First-principles data

crystal, symmetry, theory, volume per atom [Å3/atom], experiment
monoclinic Li3Sm2DyS6, No. 12, r²SCAN, 21, -
tetragonal FrRb2Au3, No. 123, r²SCAN, 36, -
trigonal Ba3Np2VO9, No. 164, r²SCAN, 15, -
monoclinic Ir2Cu3Zn4, No. 12, r²SCAN, 13, -
orthorhombic Hf3Zr2In3, No. 47, r²SCAN, 22, -
orthorhombic KBeTiS3, No. 63, r²SCAN, 20, -
SrPb2PtO6, P21/c, r²SCAN, 15, -
monoclinic C4H10CuN12, No. 14, r2SCAN+rVV10, 8, "volume = 8.77 Å³/atom (90 K, diffraction)"